{"compound": "SnZrSe4", "system": "atomically thin sheet", "method": "PBEsol", "density of states within about 0.2 eV of the Fermi level [states/eV per atom]": 0.201}
{"compound": "D022 HfAl3", "space_group": "I4/mmm", "method": "MACE-MPA-0 (machine-learned potential)", "volume [Å³/atom]": 16.9}
{"compound": "Sc3V3Tl2C2", "space_group": "P-4m2", "system": "+1% biaxial strain in (110), no Poisson relaxation", "method": "PBE", "mean distance to the nearest neighbour [Å]": 2.322, "shortest distance from Sc to its first shell of neighbours [Å]": 2.183, "longest distance from Sc to its first shell of neighbours [Å]": 2.276}
{"compound": "CaF2-type Si2Ni", "method": "revPBE", "density of states within about 0.2 eV of the Fermi level [states/eV per atom]": 0.310, "mean Fermi velocity [10⁵ m/s]": 6.982}
{"compound": "RuCo2NiSi8", "space_group": "C2/m", "system": "-0.5% (010) biaxial strain", "method": "PBE", "lattice constant a [Å]": 12.79, "lattice constant b [Å]": 3.844, "lattice constant c [Å]": 6.650, "density [g/cm³]": 5.176, "mean distance to the nearest neighbour [Å]": 2.321, "shortest distance from Ru to its first shell of neighbours [Å]": 2.417}
{"compound": "HfNF", "space_group": "F-43m", "method": "LDA", "remark": "doubtful", "hole mass (harmonic mean over directions) [m_e]": 1.276}
{"compound": "MnNiP2S6", "space_group": "C2", "system": "-3.6% (001) biaxial strain", "method": "rev-vdW-DF2", "largest spin moment on one atom [μB]": 3.975, "energy relative to the unstrained cell [meV/atom]": 26.01, "mean in-plane stress, positive in tension [GPa]": -6.301}
{"compound": "Au2BrI", "space_group": "Amm2", "system": "-2% biaxial strain in the (010) plane", "method": "PBE+D3(BJ)", "lattice constant a [Å]": 3.728, "lattice constant b [Å]": 7.033, "lattice constant c [Å]": 8.252, "density [g/cm³]": 9.221, "mean distance to the nearest neighbour [Å]": 2.596, "shortest distance from I to its first shell of neighbours [Å]": 2.656}
{"compound": "Al2AsSb", "space_group": "R3m", "method": "PBE+D3", "formation energy [eV/atom]": -0.27}
{"compound": "TaNbN2", "space_group": "Pmm2", "method": "SCAN", "density of states within about 0.2 eV of the Fermi level [states/eV per atom]": 0.046}
{"compound": "In2GeSiO7", "space_group": "Cm", "system": "+3% (001) biaxial strain", "method": "MACE-MPA-0 (machine-learned potential)", "volume [Å³/atom]": 13.3}
{"compound": "Cs2NaCoF6", "space_group": "Fm-3m", "method": "PBEsol", "remark": "doubtful", "volume [Å³/atom]": 16.1}
{"compound": "Y3Ga2N5", "space_group": "R-3m", "method": "MACE-MPA-0 (machine-learned potential)", "elastic constant C11 [GPa]": 251.6, "elastic constant C12 [GPa]": 125.3, "elastic constant C13 [GPa]": 85.94, "elastic constant C33 [GPa]": 332.3, "elastic constant C44 [GPa]": 41.47}
{"compound": "Mg2SSe", "space_group": "P-4m2", "system": "uniaxial strain ∥ [110]: -1%", "method": "PBEsol", "lattice constant a [Å]": 4.086, "lattice constant c [Å]": 5.808, "density [g/cm³]": 2.734, "mean distance to the nearest neighbour [Å]": 2.485, "shortest distance from S to its first shell of neighbours [Å]": 2.463, "longest distance from S to its first shell of neighbours [Å]": 2.463}
{"compound": "Mo2Co2Ni", "space_group": "I4/mmm", "system": "+2.25% (110) biaxial strain", "method": "PBEsol", "lattice constant a [Å]": 2.586, "lattice constant c [Å]": 18.66, "density [g/cm³]": 9.823, "mean distance to the nearest neighbour [Å]": 2.480, "shortest distance from Mo to its first shell of neighbours [Å]": 2.574, "longest distance from Mo to its first shell of neighbours [Å]": 2.647}
{"compound": "BaMn2As4", "space_group": "Fddd", "method": "PBE", "lattice constant a [Å]": 5.814, "lattice constant b [Å]": 9.913, "lattice constant c [Å]": 21.59}
{"compound": "TiO2", "space_group": "P42/nmc", "method": "GW (G₀W₀@LDA)", "theoretical smallest direct gap [eV]": 3.918, "expt.": "TiO2 (anatase, I41/amd): smallest direct gap 3.98 eV (experiment quoted from earlier work)"}
{"compound": "CaNi2O4", "space_group": "I41/a", "method": "PBE", "lattice constant a [Å]": 6.145, "lattice constant c [Å]": 8.657, "density [g/cm³]": 4.499, "mean distance to the nearest neighbour [Å]": 1.918, "shortest distance from Ni to another atom [Å]": 1.870}
{"compound": "Pb2Si3C4Ge", "space_group": "P3m1", "method": "revPBE", "density of states within about 0.2 eV of the Fermi level [states/eV per atom]": 0.151}
{"compound": "CaCd2Sb2", "space_group": "P-3m1", "method": "PET-OMat-S (machine-learned potential)", "remark": "without LO-TO splitting", "highest zone-center phonon frequency [cm-1]": 156}
{"compound": "BaSrHf2O6", "space_group": "Imm2", "method": "BLYP", "volume [Å³/atom]": 14.8}
{"compound": "SrSnO3", "space_group": "Pm-3m", "system": "lattice parameters set to BaSnO3 values", "method": "MACE-MPA-0 (machine-learned potential)", "bulk modulus [GPa]": 106}
{"compound": "HfTiVTe6", "space_group": "P3m1", "method": "PBE+D3(BJ)", "density [g/cm³]": 7.516, "mean distance to the nearest neighbour [Å]": 2.768, "lattice constant a [Å]": 3.731, "lattice constant c [Å]": 19.11, "mean distance from the Ti site to its 6 nearest neighbours [Å]": 2.753}
{"compound": "Sc3Al2N5", "space_group": "C2/m", "system": "-4.5% biaxial strain in the (100) plane, other dimensions held", "method": "PBEsol", "mean distance to the nearest neighbour [Å]": 2.053, "shortest distance from Al to its first shell of neighbours [Å]": 2.007, "longest distance from Al to its first shell of neighbours [Å]": 2.099}
{"compound": "LiSn3O4", "space_group": "Cmmm", "system": "at p = 20 GPa", "method": "PBE", "lattice constant a [Å]": 6.673, "lattice constant b [Å]": 9.011, "lattice constant c [Å]": 3.278, "density [g/cm³]": 7.196, "mean distance to the nearest neighbour [Å]": 2.192, "mean distance from the Sn site to its first shell of neighbours [Å]": 2.356}
{"compound": "ZrSiO4", "space_group": "P21212", "method": "r²SCAN+rVV10", "mean electron effective mass [m_e]": 0.99}
{"compound": "Ni3Zn4", "space_group": "C2/m", "method": "MACE-MPA-0 (machine-learned potential)", "remark": "without LO-TO splitting", "highest zone-center phonon frequency [cm-1]": 254}
{"compound": "MoSn3Se8", "space_group": "P-3m1", "method": "LDA", "theoretical band gap [eV]": 0.00}
{"compound": "chalcopyrite CuGaSe2", "space_group": "I-42d", "method": "PBE", "volume [Å³/atom]": 22.6, "expt.": "volume 21.76 Å³/atom (293 K, diffraction)"}
{"compound": "chalcopyrite ZnGeAs2", "system": "-1% (110) biaxial strain", "method": "HSE06@PBE", "theoretical smallest direct gap [eV]": 0.976, "expt.": "unstrained ZnGeAs2 (I-42d): band gap 1.15 eV"}
{"compound": "CdHgSe2", "space_group": "P-4m2", "method": "PET-MAD-S 1.6 (machine-learned potential)", "volume [Å³/atom]": 29.3}
{"compound": "PbP", "system": "atomically thin sheet", "method": "PBEsol+D3(BJ)", "ionization energy [eV]": 5.30}